formula	space group	system	theory	remark	result	lab value
CoPt3	Pmmm	-	GGA-PBEsol	-	DOS within ~0.4 eV of E_F 1.262 states/eV per atom; spin polarization near E_F -22.75 %; maximum local spin moment 1.982 μB	CoPt3 (Pm-3m): ordered moment = 1.64 μB (for Co, polarized neutron diffraction)
Nb6WPt	I4/mmm	neutral Nb vacancy (14-fold site), 32-atom cell	r²SCAN	-	DOS within ~0.4 eV of E_F 0.852 states/eV per atom	-
MnGa	R-3m	Cr incorporated on the Mn sublattice (CrMn) (site 1 of 3), 1 in 13	r²SCAN	doubtful	DOS within ~0.4 eV of E_F 0.541 states/eV per atom; spin polarization near E_F -36.92 %; total spin moment per cell 34.39 μB; maximum local spin moment 3.396 μB	-
RhPd7	Fm-3m	neutral vacant Rh site (VRh), 32-atom cell	MVS	-	DOS within ~0.4 eV of E_F 1.769 states/eV per atom	-
beta′-Mg9Si5	-	Sn incorporated on the Mg sublattice (SnMg) (4-fold site), 1 in 18	LDA	-	DOS within ~0.4 eV of E_F 0.223 states/eV per atom	-
ScTiNi2	P4/mmm	Pt incorporated on the Ni sublattice (PtNi), 25% Pt	LDA	-	DOS within ~0.4 eV of E_F 0.954 states/eV per atom	-
Ti4TaN4	I4/m	-	SCAN+rVV10	-	DOS within ~0.4 eV of E_F 0.387 states/eV per atom	-
Ta2NbW3	C2/m	-	LDA	-	DOS within ~0.4 eV of E_F 0.711 states/eV per atom	-